Calculated properties

Calculations on In3SbS2 (space group Fmmm) with HISS+SOC yield a volume of 24 Å³/atom.

Calculations on LaPtGe2Al (space group I4mm, no. 107) with HSE06 yield a volume of 20 Å³/atom.

With PBEsol, we obtain for Sr2SnO4 (space group Cmce) (-2% biaxial strain in the (100) plane) a volume of 14 Å³/atom.

Calculations on Y2GaAg (space group Fm-3m, no. 225) with PBEsol yield a volume of 23 Å³/atom.

Calculations on ordered Ca2Si0.5Ge0.5O4 (space group F222, no. 22) with BLYP+D3(BJ) yield a volume of 14 Å³/atom.

With N12, we obtain for LiNbO3-type magnesium metasilicate a volume of 8 Å³/atom. When MgSiO3 (Pbca) is measured, the volume is 10.41 Å³/atom (diffraction).

With PET-OMat-S (machine-learned potential), we obtain for ordered AgNiAs0.5P0.5 (space group P4mm, no. 99) a volume of 15 Å³/atom.

With HISS, we obtain for Ta3NbW2C3 (space group P3m1) a volume of 13 Å³/atom.

Calculations on ordered La2Se2.5S0.5 (space group P-1, no. 2) with r2SCAN yield a volume of 34 Å³/atom.

Calculations on TaCoRh (space group C2/m, no. 12) with HSE06 yield a volume of 14 Å³/atom.

With r2SCAN, we obtain for LaNbO4 (lanthanum niobate) (space group Cmc2_1, no. 36) a volume of 14 Å³/atom. When LaNbO4 (C2/c) is measured, the volume is 13.85 Å³/atom (diffraction).

With optB88-vdW, we obtain for MgPt2In (space group I4/mmm, no. 139) a volume of 17 Å³/atom.

With HSE06, we obtain for In2Si2O7 (space group C2/m) (+2% uniaxial strain along [001]) a volume of 12 Å³/atom. In experiments on unstrained In2Si2O7 (C2/m), the volume is 11.89 Å³/atom (300 K, diffraction).

Calculations on ordered Zr4Al0.5Ga0.5 (space group P4/m, no. 83) with LDA yield a volume of 20 Å³/atom.

Calculations on NaLiSe (space group F-43m) with PBEsol yield a volume of 22 Å³/atom.

Calculations on ordered Sc4ZrZn0.5Hg0.5 (space group I4/mmm, no. 139) with r²SCAN+SOC yield a volume of 23 Å³/atom.